Calculated properties

Compound  Symmetry  Case  measured  Functional  Result
tetragonal barium peroxide  I4/mmm  -  volume 16.33 Å³/atom (diffraction)  r2SCAN+rVV10  volume 16.3 Å³/atom
HfSnO4  P2/c  -  -  an optimally tuned hybrid (PBE-based, with a spin-orbit correction)  computed excess of the least direct gap over the band gap, by the optimally tuned hybrid 0.04 eV
AgCo3CrSe5  R3m  -  -  HSE06  band gap by HSE06 1.21 eV
RbMn2AsS  I4mm  double counting: following, kelvin: 600  -  PBEsol+DMFT at 600 K, paramagnetic  paramagnet's gap by DMFT 1.5 eV; paramagnet's largest lasting local moment along one axis by DMFT 4.6 μB; largest instantaneous local moment along one axis by DMFT 4.64 μB